Computed values

tetragonal MnAgSi (space group P4/nmm) / PBEsol / average volume per atom: 14.4 A^3/atom
cotunnite HfO2, +1.5% biaxial strain parallel to (001) / PBEsol / average volume per atom: 9.8 A^3/atom; vs experiment: unstrained HfO2 (P21/c): volume = 11.53 Å³/atom (diffraction)
monoclinic NiTi2As (space group P21/m) / MACE-MPA-0 (machine-learned potential) / ΔHf: -0.69 eV per atom
W2NiAg (space group Pmm2), at 4 GPa / PBEsol+DMFT / calculated band gap: 0.00 eV
monoclinic GaNiLa2O6 (space group C2/m), magnetic moments reversed on every other (110) plane / PBEsol / maximum site-projected spin moment: 0.680 Bohr magnetons / energy with respect to the ferromagnetically initialized state: 12.27 meV per Ni atom
hexagonal AuMgSb (space group P63mc) / PBEsol / ΔHf: -0.36 eV per atom
orthorhombic CdAu2GeS4 (space group Amm2) / MACE-MPA-0 (machine-learned potential) (remark: doubtful: it relaxed to a cell whose proportions differ from the given one's by over 8%) / minimum optical phonon frequency ω_min at the Γ point (imaginary modes negative): -38.28 cm-1
monoclinic OsSc2LiO6 (space group P21/c) / PBEsol+SOC / maximum site-projected spin moment: 1.761 Bohr magnetons / maximum absolute m_orb over all atomic sites: 0.113 Bohr magnetons
cubic Cr11Si5 (space group Pm-3m) / PBEsol (remark: doubtful) / minimum optical phonon frequency ω_min at the Γ point (imaginary modes negative): 121.5 cm-1
orthorhombic Pt3Pd3Rh2 (space group C222) / PBEsol / density of states within about 0.2 eV of the Fermi energy: 1.889 states/eV per atom / G_Hill: 85.00 GPa / Young's modulus E in the Hill approximation: 229.8 GPa / VRH Poisson's ratio: 0.352 / isotropic aggregate VP: 4.830 km s⁻¹ / shear sound speed (polycrystalline): 2.307 km s⁻¹
Mn3Cu3Se8 (space group R-3m), spins parallel / HSE06 / calculated band gap: 0.00 eV
δ-WN, ε_[0001] = +4.5%, uniaxial / HSE06 / density of states within about 0.2 eV of the Fermi energy: 0.463 states/eV per atom / Fermi-surface average of vF: 8.033 10⁵ m/s / strain energy: 34.23 meV per atom / axial stress under uniaxial loading (tensile positive): 26.16 GPa
orthorhombic SnCoCuAg (space group Pmmm), +4.5% shear deformation between [010] and [100] / optB88-vdW (remark: without LO-TO splitting) / highest phonon wavenumber at q = 0 (without LO–TO splitting): 223 cm-1
monoclinic Ga2In3As2Sb3 (space group C2) / optB88-vdW (remark: doubtful: it includes the strain energy of another functional's geometry) / ΔHf: -0.17 eV per atom
trigonal Ir3MoSi5 (space group P3m1) / PBEsol / K0: 210 GPa
trigonal Al3In3As2Sb4 (space group P3m1) / LDA / calculated band gap: 0.00 eV